crystal	symmetry	case	method	theoretical band gap [eV]	expt.
Sr3SSe2	Immm, no. 71	-	HSE06	3.2	-
TiPtCu4	F-43m, no. 216	-	HSE12	0.0	-
InGa2P2Sb	Cm, no. 8	-	HSE06	1.1	-
ordered Mg0.6Zn0.4Se	I-4m2, no. 119	-	EV93	2.7	-
Zn3Sn2SiP6	C2, no. 5	-	r2SCAN+rVV10	1.0	-
Cd3Hg2Te5	I-4m2	-	HSE06	0.8	-
Ba2InGa3	Cm	-	HSEsol	0.0	-
ordered AuAlSe1.5S0.5	P1, no. 1	-	HSE06	1.5	-
GaAl3P2Sb2	R3m	+3.6% shear strain between [11-20] and [1-100]	PBEsol	0.0	-
Al3PAsSb	Imm2, no. 44	-	LDA	1.0	-
ordered AlAs0.5Sb0.5	Pmm2, no. 25	-	M06-SX	1.2	-
Ga2S3	Imm2	+0.5% biaxial strain in the (001) plane	HSE06	2.6	unstrained Ga2S3 (monoclinic, Cc): band gap 3.05 eV (single crystal, 300 K, thermoreflectance)